DFT results

compound  symmetry  system  theory  result  lab value
K2S3  Cmc2_1  -  HSEsol  theoretical band gap 2.4 eV  -
MgSiO2(OH)2  Pm  -  r²SCAN+D3  formation energy -2.2 eV/atom  -
Co2HfSc  Fm-3m  -  r2SCAN  density 9.08 g/cm³; energy above competing phases 7 meV/atom; cohesive energy 5.34 eV/atom; states at Fermi level 0.36 per eV per atom  -
RbNiO2  I-42d  -  r2SCAN  density 4.59 g/cm³; energy above competing phases 80 meV/atom; cohesive energy 4.02 eV/atom  -
Ag2Cs4F13  P4/mmm  -  r2SCAN  density 4.46 g/cm³; energy above competing phases 26 meV/atom; cohesive energy 2.95 eV/atom  -
FeO3  Pm-3m  -  r²SCAN+U  volume 12 Å³/atom  -
Mg2NiCo2O5  P-1  -  r²SCAN+U  volume 9 Å³/atom  -
Cs3Mo2I9  R3m  -  r²SCAN+rVV10  volume 41 Å³/atom  Cs3Mo2I9 (P63/mmc): volume = 40.18 Å³/atom (diffraction)
La2H5  I41/amd  -  r2SCAN  magnetic moment 0.0 μB/atom  -
Cu3PbO4  Imma  -  r2SCAN  largest altermagnetic splitting 0.16 eV; mean altermagnetic splitting 0.020 eV; lead of the best altermagnetic order over the best other 3.8 meV per magnetic atom  -
CsGeCl3  Ama2  -  HSEsol  formation energy -1.4 eV/atom  -
LaTaSiO6  C2221  -  PBE  magnetic moment 0.0 μB/atom  -
FeLiP  P4/nmm  no spin  r2SCAN  shear modulus 56 GPa; Young's modulus 137 GPa  -
NpSe2  Cmcm  -  r2SCAN  largest atomic moment 3.58 μB; size of the spin polarisation at Fermi level 89 %  -
SrCa2(O2)3  P-62m  -  r2SCAN  volume 15 Å³/atom  -
Na2AcCmPo4  I-4m2  -  the free ion's multiplets  free f ion's effective moment at 300 K 7.7 μB  -